Calculated properties

* rhombohedral LiFeF6 (R-3, #148): HSE06 hybrid DFT calculated band gap 3.68 eV
* monoclinic Ag2Ta2Se5S (Cm, #8), +2% uniaxial deformation along [010]: PET-OMAD-S (machine-learned potential) volume 20.3 Å³ per atom
* tetragonal Nb2MoAu2 (I4/mmm, #139): optB88-vdW (remark: doubtful: it includes the strain energy of another functional's geometry) energy of formation -0.18 eV per atom
* Rb4CdZnSn2 (C2/m): r2SCAN meta-GGA energy of formation -0.26 eV per atom
* zircon lutetium orthovanadate, ε = +1% along [110], all other strain components zero: HLE16 calculated smallest direct gap 2.851 eV [expt.: unstrained LuVO4 (I41/amd): band gap 3.76 eV (optical absorption)]
* ZrIrAs (P4/nmm): OFR2 energy of formation -0.57 eV per atom
* rhombohedral SnGeSeTe (R3m, #160), +3% uniaxial deformation along [0001]: DFT-LDA (remark: doubtful: the gap is so narrow that the bands may be crossed or inverted) calculated band gap 0.09 eV
* rhombohedral CoCu2Ti4 (R-3m, #166): EAM (force field) (remark: doubtful: it relaxed to a cell whose proportions differ from the given one's by over 8%; without LO-TO splitting) top optical phonon 295 cm⁻¹
* tetragonal Fe4RhPd3 (P4/mmm, #123): DFT (PBEsol) volume 13.1 Å³ per atom
* rhombohedral MgCdHg2Se4 (R3m, #160): PET-MAD-S 1.6+D3(BJ) (machine-learned potential) bulk modulus 49 GPa
* trigonal Ag2ClI (P3m1, #156), +1% uniaxial deformation along [11-20]: DFT (PBEsol) (remark: without LO-TO splitting) top optical phonon 186 cm⁻¹
* tetragonal In5N3As2 (I4/mmm, #139): PET-OMAD-S (machine-learned potential) bulk modulus 83 GPa
* orthorhombic Sc5TiZn6 (Immm, #71): r2SCAN meta-GGA net moment 0.15 μB per atom
* tetragonal Mn7Os (I4/mmm, #139): DFT (PBEsol) energy of formation 0.00 eV per atom
* orthorhombic Ga2InPAs2 (Imm2, #44): r2SCAN meta-GGA hole mass (harmonic mean over directions) 0.141 m_e
* monoclinic HfZrTiRuN4 (P2/m, #10): TPSS density of states within about 0.2 eV of the Fermi level 0.661 states/eV per atom
* monoclinic MnCoPdAu6 (Cm, #8): DFT (PBEsol) density of states within about 0.2 eV of the Fermi level 0.756 states/eV per atom, spin polarisation near the Fermi level -60.66 %, largest spin moment on one atom 4.010 μB
* tetragonal AlB4N5 (I-4, #82), -1.5% uniaxial deformation along [001]: HSE06 hybrid DFT calculated smallest direct gap 6.271 eV, hole mass (harmonic mean over directions) 0.594 m_e, energy relative to the unstrained cell 2.646 meV/atom, uniaxial stress, positive in tension -8.249 GPa
* monoclinic Y2ScAlN4 (C2/m, #12), +1% uniaxial deformation along [010]: DFT (PBEsol) calculated smallest direct gap 1.176 eV
* hexagonal VNi7 (P-6m2, #187): MACE-MPA-0 (machine-learned potential) shear modulus (Hill average) 87.00 GPa, Young's modulus (Hill average) 229.6 GPa, elastic constant C11 340.4 GPa, elastic constant C12 165.0 GPa, elastic constant C13 129.2 GPa, elastic constant C33 383.5 GPa
* tetragonal PbGeTe6 (P4/mmm, #123), +2.4% (110) biaxial strain: DFT-LDA density of states within about 0.2 eV of the Fermi level 0.415 states/eV per atom
* monoclinic FeNi2Te4 (C2/m, #12), +0.5% (100) biaxial strain: DFT (PBEsol) longest distance from Ni to its first shell of neighbours 2.729 Å, strain normal to the (100) plane -0.509 %
* Ca2LaYGa4Si4 (C2/m), on the lattice of Ca2LaYAl4Si4: r²SCAN+SOC density of states within about 0.4 eV of the Fermi level 0.367 states/eV per atom
* hexagonal Ba2TlPCl2 (P-6m2, #187): MS2 calculated band gap 0.76 eV
* monoclinic Be4Mg2SeTe5 (Cm, #8), at 1 GPa: DFT (PBEsol) volume 24.1 Å³ per atom
* Sr2Mg2ZnAu3Ga4 (Cm): r2SCAN meta-GGA volume 21.2 Å³ per atom
* monoclinic Au4Ag2Li3 (C2/m, #12): SOGGA density of states within about 0.2 eV of the Fermi level 0.248 states/eV per atom
* trigonal Cd3BeSSe3 (P3m1, #156): WC hole mass (harmonic mean over directions) 0.239 m_e
* NbMoS4 (R3m), at 1.5 GPa: r²SCAN+D3(BJ) volume 17.9 Å³ per atom
* monoclinic CaTiCl5 (C2/c, #15): HISS calculated band gap 4.16 eV
* cubic TiPtPb (F-43m, #216): AM05 Poisson's ratio (Hill average) 0.347, longitudinal speed of sound in a polycrystal 4.077 km/s, transverse speed of sound in a polycrystal 1.972 km/s, elastic Debye temperature 240.6 K
* trigonal TiNiCl6 (P-31m, #162): vdW-DF-cx mean electron mass 2.75 electron masses